Relaxed structures from a DFT study of Ru on B's site in BN (P63/mmc)

They can include metastable forms and reference structures, such as a clean host or a free molecule. Learned potentials proposed many of the starting structures, and made any amorphous part.

A periodic cell (B47N48Ru, charge -1), relaxed in HSE06 with forces of up to 0.27 eV/Å left:
96
Lattice="3.7508 -6.4965 6.5286 -7.5016 0 6.5286 -5.001 -8.662 0" pbc="T T T"
B -1.262 -0.719 1.356
N -3.754 -3.609 1.638
N -1.255 -3.616 1.608
B -2.51 -2.897 1.552
B -0.004 -2.88 1.591
N -0.001 -1.443 1.559
B -3.726 -9.392 1.722
B -1.271 -5.062 1.71
B -2.516 -7.244 1.891
N -2.513 -5.781 1.869
B -3.783 -5.053 1.884
N -3.671 -8.036 2.097
N -5.043 -5.655 2.104
Ru -5.398 -7.45 2.859
B -7.492 -10.099 4.832
N -8.746 -9.378 4.822
N -6.236 -9.385 4.844
B -8.746 -7.933 4.834
B -6.219 -7.92 4.838
N 1.25 -5.055 4.841
B -3.749 -12.276 4.874
N -4.997 -11.552 4.882
N -2.5 -11.554 4.888
B -4.992 -10.11 4.908
B -2.5 -10.11 4.928
N -1.249 -9.386 4.904
B -1.246 -7.942 4.908
N -7.497 -7.202 4.85
N 0.002 -7.22 4.859
B -7.503 -5.763 4.92
B -2.494 -5.77 4.944
B 0.002 -5.775 4.862
N -1.246 -5.049 4.889
B -6.251 -3.605 4.918
B -3.746 -3.601 4.906
B -1.248 -3.607 4.874
N -4.999 -2.882 4.891
N -2.496 -2.88 4.865
B -4.998 -1.439 4.852
N -3.744 -9.388 4.981
B -3.73 -7.937 4.995
N -2.485 -7.213 4.972
B -4.988 -5.755 5.001
N -6.252 -5.042 4.988
N -3.739 -5.038 4.977
N -4.966 -7.195 5.108
N -2.556 -14.471 7.719
B -3.747 -13.725 7.888
N 1.242 -7.961 7.942
N -0.016 -5.768 7.946
B 0.005 -7.214 7.977
B -1.249 -5.047 8.048
N -6.243 -12.265 8.078
N -3.743 -12.269 8.09
B -7.489 -11.543 8.103
B -4.983 -11.547 8.097
N -9.98 -10.122 8.106
N -7.488 -10.101 8.121
N -4.993 -10.097 8.126
N -2.504 -10.074 8.116
B -8.742 -9.382 8.147
B -6.24 -9.377 8.131
B -3.746 -9.366 8.11
B -1.245 -9.375 8.123
N -6.245 -7.933 8.145
N -3.747 -7.923 8.125
N -1.245 -7.93 8.07
B -4.998 -7.207 8.141
B -2.492 -7.209 8.1
N -5.001 -5.765 8.149
N -2.5 -5.767 8.105
B -3.747 -5.048 8.126
N -6.249 -3.606 8.145
N -3.739 -3.609 8.111
B -4.991 -2.89 8.11
N -8.744 -7.941 8.201
B -7.503 -7.217 8.175
N -7.506 -5.773 8.193
B -6.256 -5.046 8.161
B -2.492 -11.519 8.259
B -7.504 -14.437 11.377
N -8.751 -13.717 11.36
N -6.25 -13.715 11.381
B -8.754 -12.278 11.4
B -6.255 -12.273 11.405
N -7.504 -11.553 11.404
N -5.005 -11.546 11.426
B -7.505 -10.11 11.409
B -5.004 -10.105 11.408
N -6.254 -9.386 11.386
N -3.753 -9.383 11.403
B -6.251 -7.942 11.375
B -3.751 -7.94 11.376
N -5.001 -7.223 11.355
N -2.499 -7.218 11.372
B -4.999 -5.777 11.385

A periodic cell (B47N48Ru, charge -2, net moment 1 μB), relaxed in HSE06 with forces of up to 0.32 eV/Å left:
96
Lattice="3.7508 -6.4965 6.5286 -7.5016 0 6.5286 -5.001 -8.662 0" pbc="T T T"
Ru -4.55 -7.514 0.695
N -6.329 -7.988 1.564
B -3.744 -5.017 1.629
B -1.257 -5.039 1.702
N -3.75 -3.571 1.704
N -1.247 -3.586 1.69
B -2.507 -2.869 1.73
B 0.004 -2.857 1.704
N -2.525 -1.443 1.744
B -1.28 -0.705 1.734
B -2.537 -7.239 1.835
N -2.494 -5.751 1.779
N 0.012 -1.419 1.807
B -3.71 -9.361 1.969
N -3.601 -8.009 2.524
B -3.759 -7.946 4.169
N -3.763 -9.415 4.635
N -5.025 -7.224 4.598
B -6.246 -7.944 4.723
N -2.497 -7.225 4.662
B -5.013 -5.81 4.731
B -4.998 -10.117 4.768
B -2.529 -10.113 4.767
N -6.259 -9.4 4.784
N -1.262 -9.399 4.781
B -1.276 -7.945 4.78
N -7.508 -7.232 4.834
B -7.508 -5.793 4.835
B -2.507 -5.808 4.777
N -6.261 -5.07 4.839
N -3.76 -5.073 4.784
B -3.761 -12.287 4.912
N -5.009 -11.568 4.892
N -2.514 -11.562 4.882
B -7.504 -10.119 4.867
N -8.759 -9.402 4.922
B -8.756 -7.949 4.899
N -0.009 -7.237 4.897
B -0.013 -5.795 4.914
N -1.257 -5.071 4.903
N 1.237 -5.071 4.937
B -6.258 -3.633 4.881
B -3.757 -3.638 4.858
B -1.256 -3.629 4.901
N -5.007 -2.909 4.897
N -2.508 -2.907 4.889
B -5.01 -1.464 4.955
N -1.198 -12.18 7.873
N -3.741 -12.262 8.022
B -2.461 -11.553 8
B -3.746 -13.722 8.099
N -6.245 -12.256 8.108
B -7.491 -11.533 8.102
B -4.98 -11.541 8.068
N -7.489 -10.093 8.09
N -4.991 -10.09 8.075
N -2.496 -10.089 8.122
B -8.739 -9.367 8.146
B -6.241 -9.37 8.078
B -3.739 -9.371 8.105
N -8.746 -7.931 8.136
N -6.25 -7.925 8.089
N -3.756 -7.924 8.13
B -7.511 -7.207 8.116
B -5.003 -7.203 8.108
B -2.509 -7.2 8.149
N -5.004 -5.757 8.125
N -2.511 -5.757 8.143
B -3.753 -5.036 8.121
N -3.744 -3.594 8.112
N -9.984 -10.098 8.204
B -1.253 -9.363 8.176
N -1.265 -7.919 8.185
B -0.012 -7.202 8.219
N -7.499 -5.759 8.168
N -0.024 -5.762 8.189
B -6.256 -5.033 8.151
B -1.256 -5.039 8.152
N -6.247 -3.589 8.178
B -4.993 -2.867 8.15
B -6.255 -12.29 11.409
N -7.511 -11.564 11.398
N -5.007 -11.561 11.378
B -7.52 -10.12 11.371
B -5.012 -10.123 11.4
N -6.263 -9.401 11.399
N -3.759 -9.405 11.427
B -6.263 -7.956 11.436
N -6.243 -13.72 11.457
B -8.768 -12.271 11.481
B -3.754 -7.961 11.485
N -5.011 -7.239 11.475
B -5.02 -5.792 11.53
N -8.774 -13.718 11.574
N -2.509 -7.251 11.553
B -7.491 -14.445 11.736

A periodic cell (B47N48Ru, charge -3), relaxed in HSE06 with forces of up to 0.54 eV/Å left:
96
Lattice="3.7508 -6.4965 6.5286 -7.5016 0 6.5286 -5.001 -8.662 0" pbc="T T T"
N -3.696 -7.927 1.373
B -3.784 -9.33 1.539
N -3.805 -3.641 1.514
B -2.497 -7.225 1.603
N -1.281 -3.618 1.618
B -2.568 -2.933 1.571
B -0.036 -2.877 1.604
N -2.564 -1.492 1.623
N -0.032 -1.442 1.582
N -2.512 -5.791 1.728
B -3.892 -5.157 1.652
B -1.295 -5.067 1.673
B -1.317 -0.738 1.7
N -6.383 -8.032 1.89
N -5.02 -5.597 2.579
B -4.991 -5.781 4.171
N -4.996 -7.243 4.626
B -6.23 -7.94 4.738
B -3.767 -7.942 4.749
N -6.256 -5.052 4.692
N -3.727 -5.053 4.669
N -7.497 -7.221 4.816
N -2.498 -7.225 4.788
B -7.482 -5.768 4.804
B -2.507 -5.773 4.772
B -6.247 -3.635 4.8
B -3.74 -3.637 4.781
N -4.993 -2.896 4.802
N -4.997 -11.554 4.933
B -7.495 -10.112 4.889
B -4.999 -10.109 4.893
N -8.747 -9.388 4.893
N -6.249 -9.392 4.88
N -3.753 -9.39 4.881
N -1.248 -9.386 4.939
B -8.743 -7.936 4.893
B -1.256 -7.947 4.879
N 0.004 -7.221 4.919
B 0.007 -5.775 4.947
N -1.243 -5.057 4.903
B -1.244 -3.616 4.903
N -2.493 -2.893 4.891
B -4.993 -1.46 4.879
B -3.734 -12.264 5.016
B -2.505 -10.118 4.976
N 1.252 -5.057 5.016
N -2.507 -11.542 5.1
B 2.513 -5.779 5.097
B -1.2 -12.245 5.452
Ru -1.428 -13.198 7.344
B -1.274 -9.402 8.111
N -3.778 -7.942 8.119
N -1.293 -7.949 8.105
B -5.019 -7.219 8.14
B -2.53 -7.224 8.119
N -2.543 -5.777 8.143
B -3.784 -5.051 8.148
N -6.275 -3.607 8.15
N -6.27 -12.281 8.19
B -7.518 -11.557 8.184
B -5.003 -11.569 8.241
N -10.023 -10.099 8.169
N -7.513 -10.116 8.181
N -5.018 -10.119 8.193
N -2.534 -10.101 8.201
B -8.767 -9.388 8.184
B -6.263 -9.395 8.179
B -3.766 -9.393 8.157
N -8.736 -7.953 8.205
N -6.258 -7.949 8.17
B -7.508 -7.224 8.191
B -0.041 -7.239 8.155
N -7.518 -5.78 8.18
N -5.028 -5.774 8.155
N -0.07 -5.794 8.219
B -6.28 -5.05 8.156
B -1.29 -5.066 8.184
N -3.775 -3.608 8.167
B -5.028 -2.875 8.17
B -3.793 -13.774 8.365
N -3.762 -12.287 8.381
B -2.482 -11.537 8.518
N -4.988 -11.546 11.426
B -4.993 -10.107 11.432
N -6.24 -9.379 11.427
N -3.742 -9.386 11.43
N -6.243 -13.713 11.49
B -6.247 -12.255 11.484
N -7.47 -11.532 11.513
B -7.491 -10.116 11.474
B -6.245 -7.942 11.469
B -3.744 -7.948 11.483
N -4.994 -7.226 11.516
N -2.49 -7.227 11.466
B -7.486 -14.446 11.579
N -8.741 -13.736 11.691

A periodic cell (B47N48Ru, charge +3, net moment 2 μB), relaxed in HSE06:
96
Lattice="3.7508 -6.4965 6.5286 -7.5016 0 6.5286 -5.001 -8.662 0" pbc="T T T"
N -3.748 -3.595 1.547
B -2.492 -2.894 1.541
N -2.513 -1.456 1.53
B -3.724 -9.463 1.624
B -2.421 -7.205 1.636
N -2.497 -5.775 1.627
B -3.702 -5.003 1.616
B -1.229 -5.049 1.593
N -1.249 -3.612 1.573
B 0.007 -2.91 1.587
N 0 -1.451 1.61
B -1.27 -0.792 1.588
N -6.359 -7.997 1.741
N -3.646 -8.003 1.784
N -5.008 -5.656 1.773
Ru -5.016 -7.227 2.676
N -5 -7.218 4.761
B -3.749 -12.274 4.899
N -2.498 -11.553 4.908
N -5.002 -11.548 4.909
B -7.515 -10.112 4.92
B -5 -10.118 4.932
B -2.485 -10.118 4.913
N -8.754 -9.383 4.905
N -6.253 -9.386 4.93
N -3.746 -9.388 4.928
N -1.246 -9.386 4.898
B -6.302 -7.968 4.945
B -3.698 -7.97 4.94
B -8.769 -7.944 4.915
B -1.231 -7.947 4.905
N -7.506 -7.218 4.929
N -2.494 -7.219 4.924
N 0.004 -7.218 4.887
B -7.513 -5.767 4.926
B -2.49 -5.769 4.928
B 0.003 -5.775 4.891
B -5.002 -5.715 4.939
N -1.252 -5.052 4.903
N 1.249 -5.052 4.895
N -6.253 -5.047 4.923
N -3.749 -5.048 4.926
B -6.257 -3.59 4.906
B -3.752 -3.593 4.918
B -1.251 -3.609 4.908
N -5.002 -2.884 4.897
N -2.501 -2.886 4.909
B -5.008 -1.44 4.892
B -3.836 -13.694 8.131
N -6.26 -12.268 8.133
N -3.763 -12.265 8.149
B -7.51 -11.551 8.141
B -5.03 -11.534 8.13
B -2.562 -11.489 8.145
N -9.987 -10.129 8.116
N -7.501 -10.107 8.136
N -5.009 -10.1 8.126
N -2.516 -10.08 8.094
B -8.734 -9.395 8.126
B -6.256 -9.378 8.134
B -3.775 -9.361 8.113
B -1.257 -9.368 8.084
N -8.726 -7.944 8.118
N -6.245 -7.938 8.121
N -3.757 -7.931 8.108
N -1.256 -7.938 8.086
B -7.476 -7.214 8.127
B -5.002 -7.21 8.139
B -2.511 -7.211 8.112
B -0.018 -7.221 8.074
N -7.499 -5.775 8.131
N -5.006 -5.773 8.137
N -2.513 -5.776 8.124
N -0.032 -5.775 8.085
B -6.248 -5.056 8.142
B -3.758 -5.056 8.144
B -1.283 -5.044 8.114
N -6.252 -3.614 8.135
N -3.75 -3.618 8.144
B -4.992 -2.915 8.132
B -7.507 -14.437 11.416
N -8.753 -13.716 11.425
N -6.254 -13.715 11.435
B -8.748 -12.276 11.42
B -6.253 -12.272 11.422
N -7.499 -11.552 11.422
N -4.999 -11.55 11.429
B -7.494 -10.11 11.41
B -5.001 -10.103 11.411
N -6.249 -9.384 11.403
N -3.752 -9.381 11.416
B -6.246 -7.942 11.402
B -3.753 -7.937 11.405
N -5.001 -7.217 11.409
N -2.502 -7.217 11.416
B -5.001 -5.775 11.411

A periodic cell (B47N48Ru, charge -3, net moment 2 μB), relaxed in HSE06 with forces of up to 0.24 eV/Å left:
96
Lattice="3.7508 -6.4965 6.5286 -7.5016 0 6.5286 -5.001 -8.662 0" pbc="T T T"
B -3.758 -9.36 1.598
N -3.651 -7.974 1.551
N -3.791 -3.615 1.605
B -2.555 -2.904 1.626
B -0.038 -2.87 1.618
N -2.558 -1.465 1.639
N -0.031 -1.435 1.564
B -1.308 -0.699 1.583
B -2.483 -7.242 1.726
B -1.29 -5.06 1.723
N -1.281 -3.61 1.655
N -2.506 -5.785 1.84
B -3.845 -5.092 1.825
N -5.029 -5.583 2.58
B -5.002 -5.78 4.169
N -4.999 -7.243 4.619
B -6.229 -7.941 4.747
B -3.768 -7.94 4.739
N -6.259 -5.053 4.696
N -3.731 -5.056 4.676
N -7.495 -7.225 4.808
N -2.498 -7.225 4.796
B -7.482 -5.77 4.797
B -2.508 -5.773 4.783
B -6.246 -3.638 4.805
B -3.742 -3.64 4.794
N -4.993 -2.898 4.813
N -5 -11.554 4.91
B -7.493 -10.115 4.893
B -4.998 -10.109 4.874
B -2.507 -10.112 4.923
N -8.745 -9.392 4.9
N -6.249 -9.393 4.871
N -3.753 -9.388 4.857
N -1.247 -9.385 4.93
B -8.739 -7.94 4.89
B -1.255 -7.945 4.885
N 0.005 -7.221 4.925
B 0.006 -5.775 4.936
N -1.243 -5.058 4.909
B -1.246 -3.616 4.905
N -2.494 -2.896 4.901
B -4.991 -1.462 4.89
B -3.74 -12.263 4.953
N -2.513 -11.539 4.972
N 1.254 -5.055 4.964
B -1.245 -12.242 5.318
Ru -1.274 -13.124 7.279
N -2.659 -14.47 8.072
N -2.534 -10.115 8.129
B -3.767 -9.409 8.137
B -1.288 -9.402 8.123
N -3.782 -7.953 8.117
N -1.299 -7.951 8.124
B -5.021 -7.227 8.14
B -2.539 -7.232 8.129
N -6.291 -12.287 8.222
B -7.528 -11.564 8.203
N -10.008 -10.127 8.208
N -7.516 -10.122 8.205
N -5.028 -10.121 8.199
B -8.763 -9.396 8.223
B -6.265 -9.4 8.191
N -6.258 -7.953 8.175
B -7.501 -7.226 8.216
B -0.05 -7.235 8.178
N -7.522 -5.78 8.201
N -5.037 -5.781 8.158
N -2.557 -5.788 8.165
B -6.286 -5.052 8.166
B -3.793 -5.062 8.158
B -1.311 -5.068 8.221
N -6.282 -3.609 8.166
N -3.78 -3.623 8.181
B -5.026 -2.894 8.19
B -3.828 -13.745 8.254
B -5.021 -11.573 8.271
N -8.719 -7.958 8.263
N -0.093 -5.797 8.255
N -3.805 -12.29 8.379
B -2.467 -11.597 8.354
N -4.991 -11.548 11.441
B -4.992 -10.11 11.447
N -6.24 -9.381 11.45
N -3.742 -9.388 11.438
N -6.239 -13.717 11.481
B -6.246 -12.261 11.488
N -7.476 -11.536 11.519
B -7.492 -10.112 11.482
B -6.246 -7.943 11.469
B -3.741 -7.95 11.481
N -4.993 -7.224 11.493
N -2.489 -7.229 11.472
B -7.484 -14.446 11.552
N -8.741 -13.734 11.63
B -4.997 -5.78 11.564

A periodic cell (B47N48Ru, charge -2, net moment 3 μB), relaxed in HSE06 with forces of up to 0.20 eV/Å left:
96
Lattice="3.7508 -6.4965 6.5286 -7.5016 0 6.5286 -5.001 -8.662 0" pbc="T T T"
N -3.753 -3.585 1.492
B -2.511 -2.884 1.506
N -2.527 -1.458 1.492
B -3.727 -9.388 1.632
B -2.486 -7.241 1.633
N -2.497 -5.771 1.622
B -1.263 -5.056 1.593
B -3.772 -5.032 1.617
N -1.257 -3.609 1.563
B -0.007 -2.879 1.593
N -0.005 -1.453 1.621
B -1.282 -0.718 1.617
N -3.641 -8.007 1.735
N -6.375 -8.002 1.754
N -5.011 -5.643 1.755
Ru -5.005 -7.22 3.043
B -3.749 -12.275 4.914
N -4.999 -11.557 4.925
N -2.5 -11.554 4.903
B -7.495 -10.106 4.903
B -5.001 -10.113 4.94
B -2.509 -10.107 4.908
N -8.753 -9.383 4.881
N -6.253 -9.4 4.946
N -3.751 -9.4 4.943
N -1.253 -9.383 4.874
B -8.751 -7.934 4.906
B -6.241 -7.934 4.884
B -3.765 -7.934 4.876
B -1.254 -7.934 4.89
N -7.518 -7.21 4.94
N -2.486 -7.212 4.932
N 0.004 -7.217 4.876
B -7.51 -5.77 4.931
B -5.001 -5.789 4.876
B -2.494 -5.773 4.927
B 0.004 -5.775 4.898
N -1.242 -5.051 4.912
N 1.254 -5.055 4.897
N -6.266 -5.044 4.938
N -3.737 -5.044 4.937
B -6.255 -3.615 4.896
B -3.747 -3.616 4.899
B -1.248 -3.611 4.91
N -5.002 -2.888 4.877
N -2.498 -2.889 4.898
B -4.998 -1.446 4.876
N -5.003 -7.218 5.189
B -1.261 -9.377 8.05
B -0.016 -7.218 8.046
N -6.262 -12.273 8.133
B -7.502 -11.553 8.133
B -5.001 -11.553 8.146
N -9.98 -10.137 8.082
N -7.496 -10.112 8.13
N -5.007 -10.102 8.139
N -2.525 -10.07 8.067
B -8.745 -9.391 8.1
B -6.25 -9.386 8.135
B -3.762 -9.367 8.107
N -8.716 -7.949 8.085
N -6.243 -7.942 8.147
N -3.761 -7.927 8.136
N -1.268 -7.935 8.063
B -7.49 -7.223 8.116
B -5.005 -7.212 8.145
B -2.51 -7.216 8.104
N -7.502 -5.777 8.134
N -2.521 -5.776 8.123
N -0.046 -5.776 8.058
B -3.763 -5.057 8.139
B -1.272 -5.055 8.101
B -6.262 -5.049 8.14
N -6.252 -3.611 8.135
N -3.749 -3.621 8.135
B -4.996 -2.899 8.116
B -3.777 -13.733 8.168
N -3.769 -12.263 8.178
B -2.498 -11.522 8.17
N -5.013 -5.771 8.158
B -7.504 -14.436 11.427
N -8.752 -13.716 11.415
N -6.257 -13.712 11.423
B -8.755 -12.275 11.432
B -6.258 -12.27 11.428
N -7.507 -11.548 11.41
N -5.012 -11.543 11.435
B -7.509 -10.104 11.403
B -5.005 -10.103 11.413
N -6.255 -9.382 11.391
N -3.755 -9.381 11.408
B -6.251 -7.938 11.402
B -3.751 -7.94 11.409
N -5 -7.218 11.405
N -2.501 -7.219 11.405
B -4.998 -5.774 11.429

A periodic cell (B47N48Ru, charge +2, net moment 1 μB), relaxed in DD-RSH-CAM with forces of up to 0.35 eV/Å left:
96
Lattice="3.7508 -6.4965 6.5286 -7.5016 0 6.5286 -5.001 -8.662 0" pbc="T T T"
N -3.633 -8.007 1.464
B -3.713 -9.456 1.594
N -6.361 -8 1.597
B -2.43 -7.204 1.644
B -3.705 -5.012 1.635
N 0.005 -1.447 1.61
N -2.489 -5.77 1.651
B -1.228 -5.048 1.674
N -3.748 -3.599 1.701
N -1.245 -3.61 1.679
B -2.494 -2.894 1.71
B 0.008 -2.904 1.652
N -2.517 -1.461 1.721
B -1.274 -0.78 1.664
B -3.761 -12.263 4.863
N -5 -11.549 4.885
N -2.502 -11.544 4.853
B -7.495 -10.11 4.903
B -5.001 -10.103 4.889
B -2.505 -10.088 4.864
N -8.748 -9.386 4.89
N -6.249 -9.384 4.894
N -3.751 -9.38 4.876
N -1.251 -9.381 4.875
B -8.734 -7.947 4.874
B -6.246 -7.941 4.894
B -3.753 -7.936 4.893
B -1.256 -7.936 4.888
N -7.498 -7.219 4.881
N -5 -7.217 4.895
N -2.501 -7.218 4.891
N -0.001 -7.218 4.888
B -7.497 -5.776 4.884
B -5.001 -5.776 4.902
B -2.504 -5.775 4.903
B -0.016 -5.779 4.883
N -6.251 -5.053 4.889
N -3.751 -5.054 4.902
N -1.252 -5.053 4.899
N 1.247 -5.052 4.871
B -6.248 -3.613 4.888
B -3.747 -3.613 4.906
B -1.253 -3.61 4.901
N -4.998 -2.89 4.893
N -2.498 -2.889 4.909
B -4.986 -1.456 4.88
Ru -1.287 -13.76 7.124
N -1.252 -12.147 7.947
N -3.758 -12.263 8.13
B -2.549 -11.488 8.108
B -3.819 -13.702 8.189
N -6.256 -12.269 8.187
B -7.503 -11.55 8.184
B -5.02 -11.536 8.166
N -9.978 -10.134 8.191
N -7.495 -10.108 8.183
N -5.005 -10.1 8.173
N -2.516 -10.077 8.188
B -8.732 -9.394 8.192
B -6.25 -9.378 8.179
B -3.769 -9.363 8.188
B -1.256 -9.37 8.211
N -8.725 -7.944 8.211
N -6.244 -7.938 8.19
N -3.757 -7.931 8.195
N -1.259 -7.938 8.22
B -7.478 -7.214 8.201
B -5.001 -7.213 8.188
B -2.51 -7.215 8.203
B -0.016 -7.222 8.239
N -7.494 -5.774 8.198
N -5.001 -5.773 8.199
N -2.509 -5.775 8.21
N -0.03 -5.776 8.236
B -6.246 -5.055 8.189
B -3.753 -5.057 8.186
B -1.273 -5.047 8.208
N -6.247 -3.613 8.184
N -3.745 -3.619 8.2
B -4.989 -2.911 8.191
B -7.451 -14.465 11.383
N -6.245 -13.715 11.386
B -6.241 -12.265 11.381
B -8.752 -12.214 11.38
N -7.499 -11.545 11.378
N -5.001 -11.549 11.399
B -7.502 -10.091 11.389
B -5.001 -10.105 11.401
N -6.252 -9.382 11.402
N -3.75 -9.383 11.406
B -3.749 -7.953 11.39
B -6.264 -7.946 11.401
N -5.002 -7.22 11.397
N -2.497 -7.222 11.394
B -5.048 -5.801 11.383
N -8.751 -13.714 11.556

A periodic cell (B47N48Ru, charge +1), relaxed in DD-RSH-CAM with forces of up to 0.18 eV/Å left:
96
Lattice="3.7508 -6.4965 6.5286 -7.5016 0 6.5286 -5.001 -8.662 0" pbc="T T T"
N -3.631 -8.01 1.479
B -3.718 -9.431 1.614
B -2.443 -7.224 1.615
N -2.498 -5.776 1.612
B -3.729 -5.011 1.629
N 0.002 -1.446 1.609
B -1.276 -0.762 1.626
B -1.244 -5.054 1.656
N -3.746 -3.587 1.727
N -1.245 -3.613 1.677
B -2.496 -2.89 1.722
B 0.003 -2.893 1.654
N -2.518 -1.46 1.725
N -2.501 -11.544 4.846
N 1.245 -5.055 4.848
B -3.758 -12.267 4.851
N -4.998 -11.551 4.882
B -7.495 -10.109 4.904
B -5.002 -10.104 4.89
B -2.505 -10.091 4.87
N -8.748 -9.386 4.894
N -6.248 -9.384 4.899
N -3.752 -9.381 4.885
N -1.251 -9.382 4.885
B -8.735 -7.946 4.873
B -6.247 -7.941 4.896
B -3.754 -7.936 4.898
B -1.256 -7.937 4.893
N -7.498 -7.217 4.885
N -5.001 -7.218 4.903
N -2.502 -7.218 4.901
N -0.002 -7.218 4.888
B -7.498 -5.774 4.885
B -5 -5.777 4.904
B -2.505 -5.775 4.906
B -0.015 -5.778 4.876
N -6.251 -5.053 4.897
N -3.751 -5.053 4.912
N -1.253 -5.053 4.898
B -6.251 -3.613 4.894
B -3.748 -3.612 4.911
B -1.251 -3.609 4.898
N -5 -2.891 4.904
N -2.498 -2.889 4.913
B -4.988 -1.455 4.884
Ru -1.246 -13.716 7.057
N -2.618 -14.502 8.008
N -1.253 -12.137 8.009
B -3.805 -13.716 8.142
N -3.756 -12.268 8.125
B -2.527 -11.501 8.143
N -6.254 -12.27 8.188
B -7.499 -11.552 8.192
B -5.007 -11.545 8.169
N -9.978 -10.134 8.219
N -7.492 -10.112 8.194
N -5.004 -10.105 8.185
N -2.517 -10.075 8.231
B -8.733 -9.394 8.209
B -6.247 -9.383 8.19
B -3.764 -9.367 8.21
B -1.255 -9.371 8.242
N -8.715 -7.948 8.218
N -6.242 -7.94 8.197
N -3.756 -7.931 8.206
N -1.259 -7.935 8.236
B -7.48 -7.216 8.205
B -5.001 -7.215 8.195
B -2.507 -7.216 8.216
B -0.014 -7.221 8.241
N -7.497 -5.773 8.191
N -5.001 -5.774 8.202
N -2.511 -5.775 8.216
N -0.034 -5.777 8.23
B -6.249 -5.055 8.191
B -3.754 -5.056 8.194
B -1.271 -5.049 8.212
N -6.251 -3.615 8.19
N -3.746 -3.618 8.207
B -4.994 -2.906 8.205
B -7.46 -14.461 11.363
N -6.245 -13.717 11.376
B -6.244 -12.268 11.376
B -8.752 -12.225 11.359
N -5.003 -11.55 11.401
N -7.5 -11.545 11.373
B -7.503 -10.093 11.396
B -5 -10.107 11.405
N -6.251 -9.384 11.407
N -3.752 -9.381 11.409
B -6.263 -7.946 11.399
B -3.75 -7.948 11.383
N -5.005 -7.222 11.378
N -2.495 -7.223 11.384
B -5.041 -5.798 11.361
N -8.752 -13.715 11.486

A periodic cell (B47N48Ru, net moment 1 μB), relaxed in DD-RSH-CAM with forces of up to 0.18 eV/Å left:
96
Lattice="3.7508 -6.4965 6.5286 -7.5016 0 6.5286 -5.001 -8.662 0" pbc="T T T"
B -2.51 -2.893 1.533
B -1.278 -0.747 1.465
B -1.26 -5.056 1.649
N -3.756 -3.592 1.567
N -1.256 -3.612 1.59
B -0.005 -2.888 1.595
N -0.003 -1.448 1.59
B -3.718 -9.413 1.655
B -2.478 -7.232 1.732
N -2.505 -5.776 1.73
B -3.757 -5.028 1.721
N -3.637 -8.025 1.878
N -5.022 -5.631 1.884
Ru -5.171 -7.322 2.745
B -3.748 -12.274 4.893
N -2.499 -11.552 4.897
N -5 -11.549 4.908
B -7.507 -10.106 4.908
B -2.494 -10.112 4.924
N -8.751 -9.381 4.888
N -6.248 -9.382 4.95
N -1.249 -9.385 4.898
B -8.76 -7.94 4.908
B -1.243 -7.943 4.908
N 0.001 -7.219 4.873
B -2.495 -5.77 4.943
B 0.002 -5.775 4.881
N -1.249 -5.05 4.9
N 1.25 -5.053 4.872
B -6.254 -3.601 4.919
B -3.751 -3.601 4.918
B -1.25 -3.608 4.9
N -5.001 -2.884 4.9
N -2.5 -2.883 4.898
B -5.004 -1.441 4.883
B -4.995 -10.113 4.952
N -3.747 -9.387 4.972
B -3.724 -7.951 4.997
B -6.269 -7.948 5.009
N -7.5 -7.215 4.952
N -4.991 -7.211 5.006
N -2.493 -7.216 4.961
B -7.507 -5.765 4.955
B -4.998 -5.745 5.001
N -6.253 -5.047 4.975
N -3.747 -5.046 4.966
N -2.604 -14.491 7.969
B -3.792 -13.72 8.003
N 1.227 -7.959 7.986
B -0.015 -7.218 8.012
N -0.038 -5.773 8.002
N -6.255 -12.268 8.11
N -3.759 -12.266 8.131
B -7.5 -11.551 8.123
B -5.003 -11.547 8.125
N -9.977 -10.133 8.091
N -7.492 -10.11 8.128
N -5.004 -10.101 8.132
N -2.518 -10.067 8.088
B -8.739 -9.391 8.121
B -6.248 -9.382 8.136
B -3.762 -9.365 8.108
B -1.257 -9.369 8.087
N -8.727 -7.947 8.134
N -6.247 -7.938 8.132
N -3.761 -7.926 8.117
N -1.264 -7.929 8.07
B -7.495 -7.217 8.143
B -5.005 -7.209 8.141
B -2.509 -7.21 8.102
N -5.008 -5.77 8.142
N -2.514 -5.77 8.113
B -3.757 -5.052 8.133
B -1.27 -5.048 8.077
N -6.254 -3.611 8.139
N -3.748 -3.615 8.123
B -4.995 -2.901 8.113
B -2.513 -11.502 8.19
N -7.504 -5.774 8.161
B -6.258 -5.05 8.151
B -7.506 -14.437 11.404
N -8.752 -13.716 11.391
N -6.251 -13.716 11.415
B -8.751 -12.276 11.413
B -6.254 -12.272 11.422
N -7.501 -11.552 11.411
N -5.002 -11.549 11.437
B -7.5 -10.109 11.411
B -5.003 -10.104 11.415
N -6.252 -9.385 11.395
N -3.752 -9.383 11.412
B -6.25 -7.941 11.393
B -3.752 -7.938 11.397
N -5.001 -7.219 11.386
N -2.501 -7.218 11.397
B -4.999 -5.775 11.403
